With HSE06, we obtain for tetragonal ZnIr3 (#139) (remark: without LO-TO splitting) a highest optical phonon frequency at Γ of 229 cm⁻¹. With rev-vdW-DF2, we obtain for α-bismuth telluride (-3% axial strain in the [11-20] direction) (remark: without LO-TO splitting) a highest optical phonon frequency at Γ of 141 cm⁻¹. In the lab, unstrained Bi2Te3 (rhombohedral tetradymite-type, R-3m) shows a highest zone-centre phonon of 138.7 cm⁻¹ (single crystal, 15 K, polarized Raman). Calculations on hexagonal AlPtTi (#194) (+2.4% axial strain along [11-20] at fixed cross-section) with r2SCAN (remark: without LO-TO splitting) yield a highest optical phonon frequency at Γ of 331 cm⁻¹. With r2SCAN, we obtain for VRh3 (Pm-3m) (-0.75% uniaxial strain along [111]) (remark: without LO-TO splitting) a highest optical phonon frequency at Γ of 238 cm⁻¹. With LDA, we obtain for ScAgZnAl (F-43m) (remark: without LO-TO splitting) a highest optical phonon frequency at Γ of 249 cm⁻¹. Calculations on tetragonal CoCsO2 (#129) with HSE06 (remark: not the ground state; doubtful: two programs disagree under PBEsol; without LO-TO splitting) yield a highest optical phonon frequency at Γ of 799 cm⁻¹. With PBEsol, we obtain for rhombohedral ZnCd4Mg2Se7 (#160) (remark: without LO-TO splitting) a highest optical phonon frequency at Γ of 314 cm⁻¹. Calculations on hexagonal SrHOI (#186) (-2% equibiaxial strain in (0001)) with r2SCAN (remark: without LO-TO splitting) yield a highest optical phonon frequency at Γ of 3714 cm⁻¹. With r2SCAN, we obtain for monoclinic In2Ca2SrAs4 (#12) (remark: without LO-TO splitting) a highest optical phonon frequency at Γ of 225 cm⁻¹. Calculations on hexagonal vanadium diboride (+3% shear, axes [0001] and [1-100]) with LDA (remark: without LO-TO splitting) yield a highest optical phonon frequency at Γ of 956 cm⁻¹. With r2SCAN, we obtain for YSH (P63/mmc) (-2% biaxial strain in the (11-20) plane) (remark: without LO-TO splitting) a highest optical phonon frequency at Γ of 1251 cm⁻¹. With PBEsol+D3, we obtain for cubic AuSr2P (#225) (remark: without LO-TO splitting) a highest optical phonon frequency at Γ of 165 cm⁻¹. Calculations on Ti2Sn (P63/mmc) (-3% biaxial strain in the (0001) plane) with r2SCAN (remark: without LO-TO splitting) yield a highest optical phonon frequency at Γ of 303 cm⁻¹. Calculations on hexagonal Al3Ba2Ge (#187) with PBEsol (remark: without LO-TO splitting) yield a highest optical phonon frequency at Γ of 345 cm⁻¹. Calculations on hexagonal GaInZn4O7 (#194) with PBEsol (remark: without LO-TO splitting) yield a highest optical phonon frequency at Γ of 618 cm⁻¹. Calculations on monoclinic NiPSe3 (nickel phosphorus triselenide) (#12) (+3.6% equibiaxial strain in (001)) with rVV10 (remark: not the ground state; without LO-TO splitting) yield a highest optical phonon frequency at Γ of 437 cm⁻¹. Calculations on trigonal Pb2Cd4SSe5 (#156) with PBEsol (remark: without LO-TO splitting) yield a highest optical phonon frequency at Γ of 208 cm⁻¹. Calculations on tetragonal PtSrGe3 (#107) (+3.6% axial strain in the [001] direction) with PBEsol (remark: without LO-TO splitting) yield a highest optical phonon frequency at Γ of 218 cm⁻¹. With HSE06, we obtain for γ-tungsten trioxide (-3% axial strain in the [100] direction) (remark: without LO-TO splitting) a highest optical phonon frequency at Γ of 1110 cm⁻¹. Calculations on Cd3HgS3Te (R3m) with PET-OMAD-S (machine-learned potential) (remark: without LO-TO splitting) yield a highest optical phonon frequency at Γ of 264 cm⁻¹. With PET-OMat-S (machine-learned potential), we obtain for tetragonal InFe8 (#139) (remark: without LO-TO splitting) a highest optical phonon frequency at Γ of 316 cm⁻¹. Calculations on monoclinic SnY2S4 (#12) with r2SCAN (remark: without LO-TO splitting) yield a highest optical phonon frequency at Γ of 293 cm⁻¹. Calculations on La3RuZn2 (P4/mmm) (-0.8% biaxial strain in the (001) plane) with r2SCAN (remark: without LO-TO splitting) yield a highest optical phonon frequency at Γ of 129 cm⁻¹. Calculations on rhombohedral NiLaSi2 (#166) (at the lattice parameters of SrNiSi2) with r2SCAN (remark: without LO-TO splitting) yield a highest optical phonon frequency at Γ of 320 cm⁻¹.